{"formula": "AlGa2N3", "sg": "Cc, No. 9", "measured": "AlGa2N3 (alloy, P63mc): band gap 4.09 eV (film, photoluminescence peak)", "xc": "PBE", "calculated bandgap energy [eV]": 2.60}
{"formula": "In2PAs", "sg": "P-4m2, No. 115", "case": "+0.75% isotropic strain within the (001) plane", "xc": "PBEsol", "E_strained − E_unstrained [meV per atom]": 0.602, "mean in-plane stress σ_∥ (positive = tensile) [GPa]": 0.595}
{"formula": "MgSiAs2", "sg": "Pna21", "xc": "SevenNet-l3i5 (machine-learned potential)", "lowest Γ-point phonon frequency excluding acoustic modes (imaginary reported as negative) [cm⁻¹]": 55.23}
{"formula": "Ti3Mo2Cu5", "sg": "P3m1, No. 156", "xc": "LDA+SOC", "near-Fermi-level density of states (DOS, window half-width ≈ 0.2 eV) [states/eV per atom]": 0.985}
{"formula": "La2In", "sg": "P63/mmc, No. 194", "case": "same cell size and shape as Gd2In", "xc": "PBEsol", "mean nearest-neighbour distance [Å]": 3.172, "La-site bond distance averaged over the first neighbor shell [Å]": 3.433}
{"formula": "Ag2TaNbO6", "sg": "R3", "xc": "PBE0@PBE", "calculated E_g (direct) [eV]": 4.752}
{"formula": "PbSb2Te4", "sg": "I-4m2, No. 119", "xc": "PBEsol", "formation energy [eV/atom]": -0.05}
{"formula": "Pt8GeSi7", "sg": "Cm", "case": "+1% biaxial strain in the (010) plane", "xc": "optB88-vdW", "average volume per atom [Å^3/atom]": 15.9}
{"formula": "PbZn4S5", "sg": "I4/mmm, No. 139", "xc": "PBEsol", "formation energy [eV/atom]": -0.43}
{"formula": "Na6CTe", "sg": "P-6m2, No. 187", "xc": "MACE-MPA-0 (machine-learned potential)", "remark": "without LO-TO splitting", "highest-frequency Γ mode without LO–TO splitting [cm⁻¹]": 353}
{"formula": "TiPbCSn", "sg": "P3m1", "case": "at 4 GPa", "xc": "PBEsol", "remark": "doubtful", "net magnetic moment μ [μB per atom]": 0.10}
{"formula": "n = 2 Ruddlesden–Popper Sr3Ti2O7", "case": "under biaxial strain of +2% in the (001) plane, other dimensions fixed", "xc": "PET-OMAD-S (machine-learned potential)", "E_strained − E_unstrained [meV per atom]": 10.51, "mean in-plane stress σ_∥ (positive = tensile) [GPa]": 6.234}
{"formula": "NbTi2Al6", "sg": "C222, No. 21", "xc": "PBEsol", "formation energy [eV/atom]": -0.13}
{"formula": "RuCoAl2", "sg": "I4/mmm, No. 139", "xc": "PBEsol", "near-Fermi-level density of states (DOS, window half-width ≈ 0.2 eV) [states/eV per atom]": 0.513}
{"formula": "BiSb3Se3Te3", "sg": "R3m", "xc": "PET-OMAD-S+D3(BJ) (machine-learned potential)", "formation energy [eV/atom]": -0.22}
{"formula": "Ga5AlAs6", "sg": "C222, No. 21", "case": "-2% isotropic strain within the (001) plane", "xc": "PBE", "distance from aluminum to the furthest atom in its first coordination sphere [Å]": 2.466, "out-of-plane strain ε_⊥ for the (001) orientation [%]": 1.759}
{"formula": "YSc2In2N5", "sg": "R3m, No. 160", "case": "R3m configuration, 25% heteroatomic pairs", "xc": "PBEsol", "ΔE relative to the R-3m ordered structure (0% unlike pairs) [meV per atom]": 8.930}
{"formula": "Zr4GeAs7", "sg": "Pm", "xc": "LDA", "near-Fermi-level density of states (DOS, window half-width ≈ 0.4 eV) [states/eV per atom]": 0.240}
{"formula": "Sr2NBr", "sg": "R-3m", "xc": "PET-MAD-S 1.6 (machine-learned potential)", "formation energy [eV/atom]": -1.59}
{"formula": "Sb2SeTe2", "case": "two-dimensional (2D) nanosheet, uniaxially strained by -0.75% along a shortest lattice vector", "xc": "WC", "remark": "doubtful", "ionization potential [eV]": 4.82}
{"formula": "NbTi3Si3Ge", "sg": "Pm, No. 6", "xc": "PBEsol", "minimum first-shell coordination distance d_min of Ti [Å]": 2.520, "distance from titanium to the furthest atom in its first coordination sphere [Å]": 3.035}
{"formula": "GeSiAs2O", "sg": "Cc, No. 9", "case": "under biaxial strain of -3.6% in the (100) plane, other dimensions fixed", "xc": "LDA", "calculated E_g (direct) [eV]": 0.713}
{"formula": "LaCrSeO6", "sg": "P-31c, No. 163", "xc": "PBE+U", "average volume per atom [Å^3/atom]": 12.9}
{"formula": "Cd5ZnS3Se3", "sg": "P3m1, No. 156", "xc": "PET-OMat-S (machine-learned potential)", "bulk modulus [GPa]": 50}